Simulation summary

monoclinic I2La4PdPt (space group P2/m) by r2SCAN+rVV10 -> bulk resistivity times mean free path along the axis where the product is largest 144 ×10⁻¹⁶ Ω m²
hexagonal Fe6Ge6Lu (space group P6/mmm) by r²SCAN -> average QTAIM charge of Lu 1.57 e, average QTAIM charge of Fe 0.14 e, average QTAIM charge of Ge -0.40 e
Ti4Pd4Zn (space group I4/mmm) by r²SCAN -> Pd NQCC (absolute value) 46.0 MHz, highest pure quadrupole resonance frequency of palladium 13.6 MHz, main component Vzz of the EFG tensor at Zn -1.58 ×10²¹ V/m², zinc electric field gradient (EFG) asymmetry parameter 0.00, Zn NQCC (absolute value) 4.65 MHz, highest pure quadrupole resonance frequency of zinc 1.40 MHz
monoclinic AgCl6Zr (space group C2/m) by r2SCAN+rVV10 shifted to the HSE06 gap -> zero-frequency electronic refractive index 2.19, ion-clamped dielectric constant 4.80, index of refraction at 589 nm 2.16, birefringence Δn at long wavelengths 0.489, double refraction for 589 nm light 0.931, direct absorption edge (α = 1 μm⁻¹) 1.65 eV
LiGaCl4 (space group I-4) by r2SCAN+rVV10 -> average QTAIM charge of Li 0.90 e, average QTAIM charge of Ga 1.65 e, average QTAIM charge of Cl -0.64 e
TiWCr (space group I4mm) by r²SCAN -> L* 81, CIELAB red-green coordinate a* 0.00, colour coordinate b* 0.00, C*ab 1
hexagonal Au5K (space group P6/mmm) by r²SCAN (remark: metallic, and in good metals electrons carry most of the heat) -> electronic contribution to the thermal conductivity at 300 K (Wiedemann–Franz law) 66 W/(m K), K/μ 3.08, compressional wave velocity 3.15 km/s, shear sound velocity 1.50 km/s, average sound speed v_avg 1.69 km/s, θD 181 K, minimum lattice thermal conductivity κ_min 0.44 W/(m K)
orthorhombic Co3Ni2Pt3 (space group Immm) by r²SCAN -> C44 147 GPa, C55 126 GPa, C66 123 GPa
Ca2Pt3AuGa4 (space group P-4m2) by r²SCAN -> bare conduction-electron plasma energy Ep 4.98 eV, smallest principal value of unscreened ħω_p 3.77 eV, energy of the lowest-lying plasmon 12.23 eV, plasmonic quality factor −ε1/ε2 at 633 nm 1.1, percentage of solar radiation absorbed by an opaque slab 29 %, T_vis of a 10 nm film 36 %
orthorhombic Na2NiO2 (space group Cmc21) by r2SCAN+U -> average QTAIM charge of Na 0.85 e, average QTAIM charge of Ni 0.86 e, average QTAIM charge of O -1.28 e
Cs2CoTiS4 (space group Fddd) by r2SCAN+rVV10 -> conduction-band effective mass along a 13 m_0
tetragonal CaGe4Rh4Y (space group P4/mmm) by r²SCAN -> 4p orbital population per Ge atom (occupied states) 2.9, germanium 4p band centre (filled states only, Fermi level at zero) -3.84 eV
monoclinic ErF7Pt (space group P21/c) by r²SCAN (remark: 4f levels left out) -> hull distance 0.0 meV atom⁻¹, calculated density 6.71 g/cm³, formation energy with SOC -2.878 eV per atom
tetragonal AuHfZr2 (space group P4mm) by r²SCAN -> spectral width of the hyperbolic regime 0.00 eV, avg. Im ε_inter for λ from 800 to 2500 nm 47
hexagonal Al3Hf2Ti (space group P63/mmc) by r²SCAN -> magnitude of the Ti spin magnetic moment with spin-orbit coupling 0.58 μ_B, total spin magnetic moment with spin-orbit coupling 0.84 μB per formula unit
hashemite (BaCrO4) by r2SCAN shifted to the HSE06 gap -> refractive index n along [100] at λ = 589 nm 2.12, refractive index n along [010] at λ = 589 nm 2.07, refractive index for 589 nm light polarised parallel to the c-axis 2.08 [observed: refractive index = 1.96 (hashemite, at 589 nm, orthorhombic)]
tetragonal GeLa8Sb5 (space group I-4) by r2SCAN+rVV10 -> ΔHf -1.27 eV per atom
monoclinic Hf2P4Pd4Zr (space group Pm) by r²SCAN -> D(EF) 0.097 per eV per atom
monoclinic S2Sb2Se (space group C2/m) by r2SCAN+rVV10 -> V/N 26.5 Å^3/atom
Y3CoO6 (space group Cmc21) by r2SCAN+U -> electron density-of-states effective mass 24 m_0, conduction band effective density of states Nc at 300 K 2.9e+21 cm^-3, energy separation to the next conduction band of the same spin 0.00 eV, spin splitting between the conduction band edges 2.72 eV, effective mass of holes 3.6 m_0, hole DOS effective mass 2.7 m_0
Hf2VAl3 (space group P63/mmc) by r²SCAN -> V NQCC (absolute value) 2.81 MHz, highest pure quadrupole resonance frequency of vanadium 0.603 MHz, main component Vzz of the EFG tensor at Al -1.61 ×10²¹ V/m², aluminum electric field gradient (EFG) asymmetry parameter 0.53, Al NQCC (absolute value) 5.70 MHz, highest pure quadrupole resonance frequency of aluminum 1.63 MHz
triclinic Br8H2KOs (space group P-1) by r2SCAN+rVV10 -> in-plane electron mass 12 m_0, electron density-of-states effective mass 8.3 m_0, conduction band effective density of states Nc at 300 K 6e+20 cm^-3, energy separation to the next conduction band of the same spin 0.00 eV, effective mass of holes 2.4 m_0, in-plane mh* 2.1 m_0
tetragonal Co4Fe3Mn (space group P4/mmm) by r²SCAN -> absorptive part of the interband relative permittivity at 0.5 eV 15, absorptive part of the interband relative permittivity at 0.75 eV 12, absorptive part of the interband relative permittivity at 1 eV 15, absorptive part of the interband relative permittivity at 1.25 eV 25, absorptive part of the interband relative permittivity at 1.5 eV 30, absorptive part of the interband relative permittivity at 2 eV 23
cubic CuMgPtZn (space group F-43m) by r²SCAN -> absorptive part of the interband relative permittivity at 0.5 eV 35, absorptive part of the interband relative permittivity at 0.75 eV 65, absorptive part of the interband relative permittivity at 1 eV 22, absorptive part of the interband relative permittivity at 1.25 eV 11, absorptive part of the interband relative permittivity at 1.5 eV 5.5, absorptive part of the interband relative permittivity at 2 eV 3.2
triclinic C15H14BrNO4 (space group P1) by r2SCAN+rVV10 -> hull distance 239 meV atom⁻¹, cohesive energy (E_coh) 4.99 eV per atom, calculated density 1.78 g/cm³
CrB-type PtZr by r²SCAN -> K0 178 GPa
Ag4Zn3In (space group Immm) by r²SCAN -> volume-normalized absorption cross section of a small nanosphere in water (400–700 nm) 10 μm²/μm³, volume-normalized absorption cross section of a small nanosphere in water (700–1350 nm) 2.9 μm²/μm³
orthorhombic As4Pd5Sr2 (space group Fmmm) by r²SCAN -> minimum Pd–As interatomic distance 2.49 Å, minimum Sr–As interatomic distance 3.38 Å
tetragonal Mg30MnO32Ti (space group P4/mmm) by r2SCAN+U -> ΔHf -2.98 eV per atom
monoclinic Cu2O8Pd3 (space group C2/m) by r2SCAN+U -> ΔHf -0.60 eV per atom
orthorhombic B3Cl6H6N3 (space group Pnma) by r2SCAN+rVV10 -> V/N 13.8 Å^3/atom [observed: volume = 14.46 Å³/atom (diffraction)]
SrTe2F11 (space group Ibam) by r2SCAN shifted to the HSE06 gap -> refractive index n along [100] at λ = 589 nm 2.87, refractive index n along [010] at λ = 589 nm 4.66, refractive index for 589 nm light polarised parallel to the c-axis 1.54